At the MGGAC level, ordered CdGe0.5Si0.5Bi2 (I-4) (at 3 gigapascals) shows a mean density of states in a window of roughly ±0.2 eV centred on EF of 0.006 states/eV per atom.

According to PBEsol, plumbic oxide (I4_1/amd) (ε_biax = -3% in the (100) plane) has a volume per atom of 15.5 Å³ per atom. Experiment gives unstrained PbO2 (P42/mnm) a volume of 13.88 Å³/atom (diffraction).

According to PBEsol, RhAlCu4 (P4/mmm) has a calculated VBM–CBM gap of 0.00 eV.

At the WC level, MoRuNiAl (F-43m) shows a net magnetization of 0.18 μB/atom.